DFT results

Q: What does WC give for MnZn3Te4 (space group #111)?
A: The largest single-site spin moment (m_max) is 4.095 μB.

Q: What does HSE06 hybrid DFT give for CuNiO2 (space group #12) (remark: doubtful: it relaxed to a cell whose proportions differ from the given one's by over 8%)?
A: The largest single-site spin moment (m_max) is 0.936 μB.

Q: What does WC give for HfVSi2O7 (space group #5)?
A: The largest single-site spin moment (m_max) is 2.491 μB.

Task: estimate the vdW-DF-C09 result for Ca5VO6 (space group #12) (uniaxial ε_[010] = +2%, ε⊥ = 0) (remark: not the ground state).
Answer: largest single-site spin moment (m_max) 2.530 μB

Q: What does DFT-LDA give for Cd2MnI5Cl (space group #8) (ε_[100] = -3%, uniaxial)?
A: The largest single-site spin moment (m_max) is 4.492 μB, the energy difference ΔE with respect to the unstrained lattice is 3.832 meV per atom and the uniaxial stress σ (positive in tension) is -1.351 GPa.

Q: What does optB86b-vdW+U give for orthorhombic copper metagermanate ((001) plane strained biaxially by +1%, remaining dimensions unchanged) (remark: not the ground state)?
A: The largest single-site spin moment (m_max) is 0.762 μB.

Q: What does r2SCAN meta-GGA give for CdVO3 (space group #63)?
A: The largest single-site spin moment (m_max) is 0.789 μB.

As measured, Sr2FeO3 (phase not stated) has an ordered moment of 3.1 μB (for Fe).
Task: estimate the HISS result for Sr2FeO3 (space group Immm).
Answer: largest single-site spin moment (m_max) 3.537 μB

As measured, BaMn2P2 (I4/mmm) has an ordered moment of 4.2 μB (for Mn, give or take 0.1, at a low temperature).
Q: What does HSE06 hybrid DFT give for BaMn2P2 (space group P-3m1) (remark: doubtful: it relaxed to a cell whose proportions differ from the given one's by over 8%)?
A: The largest single-site spin moment (m_max) is 4.545 μB.

Task: estimate the HSE06 hybrid DFT result for CoHgC4N4Se3S (space group #1).
Answer: largest single-site spin moment (m_max) 2.660 μB

Task: estimate the r²SCAN+rVV10 result for CaFe2HfO6 (space group #146) (remark: not the ground state).
Answer: largest single-site spin moment (m_max) 4.035 μB

Q: What does r2SCAN meta-GGA give for BaIrF6 (barium hexafluoroiridate(IV)) (space group #166) (-1.5% biaxial strain parallel to (11-20)) (remark: doubtful: the cells may be in different spin or electronic states, so their differences needn't come from the stated change)?
A: The largest single-site spin moment (m_max) is 0.595 μB, the energy difference ΔE with respect to the unstrained lattice is -13.30 meV per atom and the average of the two in-plane principal stresses (tension taken as positive) is -1.684 GPa.

Task: estimate the r2SCAN meta-GGA result for ZnMn4S2Te3 (space group #160).
Answer: largest single-site spin moment (m_max) 4.587 μB

Task: estimate the HSE06 hybrid DFT result for CaNi4O8 (space group R-3m) (-1.5% uniaxial strain along [0001], other dimensions held).
Answer: largest single-site spin moment (m_max) 1.732 μB, energy difference ΔE with respect to the unstrained lattice 1.203 meV per atom and uniaxial stress σ (positive in tension) -2.192 GPa

Q: What does HSEsol give for MgCrTeO6 (space group #149)?
A: The largest single-site spin moment (m_max) is 1.766 μB.

Q: What does MS-B86bl give for RbCrSe2 (space group #160)?
A: The largest single-site spin moment (m_max) is 3.140 μB.